DFT results

Calculations on pyrochlore lanthanum zirconium oxide with r2SCAN, Reuss's bound at 300 K yield a bulk modulus K of 163 GPa. In experiments on La2Zr2O7 (Fd-3m), the bulk modulus is 168 GPa (powder, synchrotron XRD in a diamond anvil cell).